DFT results

Within r²SCAN+rVV10, orthorhombic TlMn3AuTe4 [Ima2] is found to have a volume per atom of 30.5 Å3/atom.

trigonal Ag2Mo3Te6 [P-31m] was studied in r²SCAN+rVV10, where its volume per atom equals 23.9 Å3/atom.

orthorhombic AlSbO4 [Cmm2] was studied in hybrid DFT (HSE06), where its volume per atom equals 10.2 Å3/atom.

orthorhombic CoO2 [Pbcn] was studied in DFT (r2SCAN), where its volume per atom equals 8.4 Å3/atom. When CoO2 (Cm) is measured, the volume is 10.12 Å³/atom (diffraction).

cubic LiScSn [F-43m] was studied in hybrid DFT (HSE06), where its volume per atom equals 25.1 Å3/atom.

Within DFT (r2SCAN), monoclinic NaBa2La2AsS4 [C2/m] is found to have a volume per atom of 29.8 Å3/atom.

Within hybrid DFT (HSE06), tetragonal MgHgSi2P4 [I-4] is found to have a volume per atom of 20.9 Å3/atom.

orthorhombic Ni2Pt [Immm] was studied in DFT (r2SCAN), where its volume per atom equals 12.3 Å3/atom.

Within r²SCAN+rVV10, LiLuMg12Se13S [P3m1] is found to have a volume per atom of 20.6 Å3/atom.

Within DFT (r2SCAN), wurtz-kesterite Ag2CdSnS4 is found to have a volume per atom of 24.6 Å3/atom.

Within hybrid DFT (HSE06), rhombohedral ZnInPS [R3m] is found to have a volume per atom of 23.1 Å3/atom.

hexagonal Li2ZrAlB8 [P6/mmm] was studied in DFT (r2SCAN), where its volume per atom equals 9.3 Å3/atom.

orthorhombic Rh2B [Pbcn] was studied in DFT (r2SCAN), where its volume per atom equals 11.9 Å3/atom.

cubic Ta7W [Pm-3] was studied in revTPSS, where its volume per atom equals 17.8 Å3/atom.

orthorhombic KLiBa2Ag2Po2Te4 [Pmmn] was studied in r²SCAN+rVV10, where its volume per atom equals 31.6 Å3/atom.

stage-1 KC8 was studied in DFT (r2SCAN), where its volume per atom equals 12.5 Å3/atom.

hexagonal LiPdGa [P-62m] was studied in DFT (r2SCAN), where its volume per atom equals 14.1 Å3/atom.

monoclinic LaO(O2) [C2/m] was studied in r²SCAN+rVV10, where its volume per atom equals 13.2 Å3/atom.

AgGaSi2As4 [I-4] was studied in DFT (r2SCAN), where its volume per atom equals 22.3 Å3/atom.

Ni3Sc12N12H2 [P21/m] was studied in DFT (r2SCAN), where its volume per atom equals 10.7 Å3/atom.

Within DFT-PBEsol, tetragonal CsSr2LaNi8P8 [P4/nmm] is found to have a volume per atom of 16.9 Å3/atom.

Within DFT (r2SCAN), monoclinic CaMgAl4C4 [P2/m] is found to have a volume per atom of 12.2 Å3/atom.

orthorhombic La5Zn2O2 [Ima2] was studied in r²SCAN+rVV10, where its volume per atom equals 26.0 Å3/atom.

rhombohedral SrCaSbBr [R3m] was studied in rev-vdW-DF2, where its volume per atom equals 33.6 Å3/atom.

Within DFT (r2SCAN), orthorhombic BaTa3Nb5O14 [Pmc21] is found to have a volume per atom of 12.5 Å3/atom.

Within r²SCAN+rVV10, hexagonal Cs2Pt [P63/mmc] (non-spin-polarized) is found to have a volume per atom of 36.0 Å3/atom.

Within DFT (r2SCAN), rutile MnF2 is found to have a volume per atom of 13.0 Å3/atom. In experiments on MnF2 (P42/mnm), the volume is 13.10 Å³/atom (diffraction).

cubic GaB4O6N [F-43m] (non-spin-polarized) was studied in r²SCAN+U, where its volume per atom equals 7.8 Å3/atom.

BS [P63/mmc] was studied in HSE06+D3, where its volume per atom equals 13.2 Å3/atom.

monoclinic Ga5As5H5IBr4 [Cm] was studied in r²SCAN+rVV10, where its volume per atom equals 22.9 Å3/atom.

monoclinic Hf5VC6 [C2/m] was studied in DFT (r2SCAN), where its volume per atom equals 11.9 Å3/atom.

Within rev-vdW-DF2, cubic (SF3)(BF4) [P213] is found to have a volume per atom of 14.2 Å3/atom. Measurements on (SF3)(BF4) (Pnma) find a volume of 13.77 Å³/atom (diffraction).